| crystal | symmetry | theory | volume per atom [Å³ per atom] | lab value |
|---|---|---|---|---|
| epsilon-indium(II) selenide | P-6m2, hexagonal | PET-MAD-S 1.6+D3(BJ) (machine-learned potential) | 29.3 | - |
| CuSn4 | Ccce | GGA-PBE | 24.7 | - |
| InGaS2Te | Imm2, orthorhombic | SevenNet-0 (machine-learned potential) | 30.6 | - |
| InAl3Ga2As6 | P3m1, trigonal | GFN1-xTB (tight binding) | 22.9 | - |
| ordered InP0.5As0.5 | P-4m2, tetragonal | r²SCAN | 27.1 | - |
| SrHfNb2O8 | Cm, monoclinic | GGA-PBEsol | 13.3 | - |
| orthorhombic calcium dichloride | Pnnm, orthorhombic | PET-OMat-S (machine-learned potential) | 29.1 | volume 28.09 Å³/atom (diffraction) |
| copper diselenide | Pa-3, cubic | PET-OMAD-S (machine-learned potential) | 18.3 | CuSe2 (Pnnm): volume 20.40 Å³/atom (diffraction) |